Calculated properties

r²SCAN predicts that hexagonal La2PdCuGe2 (space group P-6m2, no. 187) (+2.4% strain along the [1-100] axis, no transverse cell relaxation) has a lowest optical phonon frequency at Γ (imaginary shown as negative) of 41.04 cm-1.
r²SCAN predicts that Sc2TiN (space group Immm) has a mean density of states in a window of roughly ±0.2 eV centred on E_F of 0.719 states/eV per atom and an average electron speed at the Fermi level of 2.540 10⁵ m/s.
mBEEF gives cubic K2NaAs (space group F-43m, no. 216) an electron band mass of 0.17 m_0.
optB88-vdW gives triclinic KGaGeSeS3 (space group P1, no. 1) a V/N of 26.8 Å³ per atom.
OFR2 predicts that hexagonal YPdP (space group P63/mmc, no. 194) ((0001) in-plane biaxial strain of +1%) has a V/N of 18.6 Å³ per atom.
r²SCAN+D3(BJ)-ATM gives cubic AlNbO4 (space group F-43m, no. 216) an electron band mass of 2.38 m_0.
GW (G0W0 from r²SCAN) gives zinc-blende BeS (space group F-43m) a calculated energy gap of 4.70 eV. As measured, it has a band gap of 5.5 eV.
PET-OMAD-S (machine-learned potential) predicts that monoclinic AuVO3 (space group Cm, no. 8) has a V/N of 15.8 Å³ per atom.
r²SCAN+rVV10 gives rhombohedral CaCu2Sn (space group R-3m, no. 166) a mean density of states in a window of roughly ±0.2 eV centred on E_F of 0.238 states/eV per atom.
GFN1-xTB (tight binding) gives monoclinic Pb6SSe5 (space group C2/m, no. 12) ((100) in-plane biaxial strain of +0.5%) (remark: without LO-TO splitting) a highest phonon wavenumber at q = 0 (without LO–TO splitting) of 234 cm-1.
RPA@PBEsol gives cubic Ta2MnRu (space group Fm-3m, no. 225) (remark: doubtful: it includes the strain energy of another functional's geometry) an enthalpy of formation of -0.27 eV per atom.
r²SCAN gives LaRhSn3 (space group I4mm) a density of 7.916 g/cm^3, a mean nearest-neighbor separation of 2.743 Å, a length of lattice vector a of 4.782 Å, a cell parameter along the c axis of 10.97 Å and a mean distance between the Sn site and its first-shell neighbors of 2.886 Å.
GGA-PBEsol gives cubic MgHfIrAl (space group F-43m, no. 216) an enthalpy of formation of -0.63 eV per atom.
r²SCAN gives tetragonal NiRhAl2 (space group I-4m2, no. 119) an enthalpy of formation of -0.72 eV per atom.
GGA-PBEsol predicts that TiIrRhGa (space group I-4m2) has a lowest optical phonon frequency at Γ (imaginary shown as negative) of 134.9 cm-1, a phonon-limited basal-plane resistivity at 300 K of 66.82 μΩ-cm, a phonon-limited resistivity along the c axis at 300 K of 6.662 μΩ-cm, an electron-phonon coupling strength λ of 0.286 and a conduction-electron mean free path at 300 K of 12.44 nm.
DD-r²SCANH gives AgCd2GaSe4 (space group I-4) a calculated energy gap of 1.51 eV. Experimentally, AgCd2GaSe4 (Pmn21) has a band gap of 1.7 eV (293 K, optical absorption edge).